First-principles data

monoclinic HfSnS2Se2 in P2/m, #10 by PET-OMat-S+D3(BJ) (machine-learned potential) (remark: without LO-TO splitting) → maximum zone-center phonon frequency (no LO-TO splitting) 307 1/cm
Sr2OCl2 in Cmmm, at 3 GPa by revPBE → average electron effective mass 0.68 m_e
monoclinic GaAlSe3 in C2/m, #12 by r²SCAN (remark: doubtful) → hole eff. mass (directional harmonic avg.) 0.305 m_e
tetragonal Fe2CoPd in P4/mmm, #123 by LDA → density of electronic states g(E) within roughly 0.2 eV on either side of the Fermi level 0.999 states/eV per atom, average Fermi velocity 3.552 10⁵ m/s, spin polarization around the Fermi energy -61.75 %, highest spin magnetic moment among all atomic sites 2.697 μ_B
Ca3SSe2 in P3m1 by RPBE → hole eff. mass (directional harmonic avg.) 0.704 m_e
monoclinic Li7NbAs4 in C2/c, #15 by LDA → average electron effective mass 0.92 m_e
rhombohedral CdTiN2 in R-3m, #166 by PET-OMat-S (machine-learned potential) → lowest zone-center optical phonon frequency (negative if imaginary) -221.4 1/cm
ScInO3 in R-3 by PBEsol → hole eff. mass (directional harmonic avg.) 2.378 m_e, Hill-averaged shear modulus G_H 62.20 GPa, Young's modulus E in the Hill approximation 162.4 GPa, elastic stiffness c11 272.3 GPa, elastic stiffness c12 123.6 GPa
tetragonal NaTlI2 in P4/mmm, #123 by PBE (remark: doubtful) → average electron effective mass 0.46 m_e
orthorhombic ZrTiSi2 in Pmn21, #31, +1.6% biaxial strain in the (010) plane by PBE → unit cell dimension a 3.787 Å, b lattice parameter 6.685 Å, c-axis lattice parameter 5.267 Å, volumetric mass density 4.864 g/cm³, average distance from each atom to its closest neighbor 2.571 Å, shortest Zr–neighbor distance in the first coordination shell 2.738 Å
Ga3AlO6 in Cm, -2% uniaxial strain along [010] by GFN1-xTB (tight binding) → cell volume per atom 11.0 Å3/atom
Al3InN4 in Pm-3m, -3% uniaxial strain along [110], other dimensions held by LDA → average electron effective mass 0.37 m_e
monoclinic Mn2P2O7 in P21/c, #14, +0.8% biaxial strain in the (001) plane by MACE-MPA-0 (machine-learned potential) (remark: not the ground state) → cell volume per atom 12.0 Å3/atom [observed: unstrained Mn2P2O7 (C2/m): volume = 11.45 Å³/atom (diffraction)]
rhombohedral CoNi4Si10 in R-3m, #166 by GFN1-xTB (tight binding) → cell volume per atom 14.6 Å3/atom
orthorhombic TaNb5P6 in Imm2, #44, +2.4% biaxial strain in the (010) plane, other dimensions held by LDA → density of electronic states g(E) within roughly 0.4 eV on either side of the Fermi level 0.296 states/eV per atom
monoclinic Cs2Cu2Cl3Br3 in Cm, #8 by PET-OMat-S (machine-learned potential) → formation energy from the elements -1.16 eV per atom
tetragonal In2PAs in P-4m2, #115 by MACE-MPA-0 (machine-learned potential) → cell volume per atom 28.1 Å3/atom
rhombohedral HfZrWMo3 in R3m, #160, +3% biaxial strain in the (0001) plane, other dimensions held by PBEsol → density of electronic states g(E) within roughly 0.2 eV on either side of the Fermi level 0.532 states/eV per atom, strain energy E_s 43.76 meV/atom, average of the two in-plane principal stresses (tension taken as positive) 12.29 GPa
rhombohedral LuTaP2Cl2 in R-3m, #166, at 6 GPa by PET-OMat-S (machine-learned potential) → cell volume per atom 18.5 Å3/atom
Pb2ZrTiO6 in P4mm, +1.6% uniaxial strain along [100] by r²SCAN → theoretical bandgap 2.71 eV
orthorhombic MgZnSn4O10 in Amm2, #38, -2% biaxial strain in the (001) plane by PBEsol → strain energy E_s 9.115 meV/atom, average of the two in-plane principal stresses (tension taken as positive) -5.426 GPa
MgZnO2 in Cm, +2.4% uniaxial strain along [010] by r²SCAN → cell volume per atom 11.9 Å3/atom
tetragonal Hg3BN3 in P4/mmm, #123 by PET-OMat-S (machine-learned potential) (remark: without LO-TO splitting) → maximum zone-center phonon frequency (no LO-TO splitting) 1612 1/cm
tetragonal SrCa2F6 in I4/mmm, #139, -2% biaxial strain in the (001) plane by PBE0 → theoretical bandgap 9.75 eV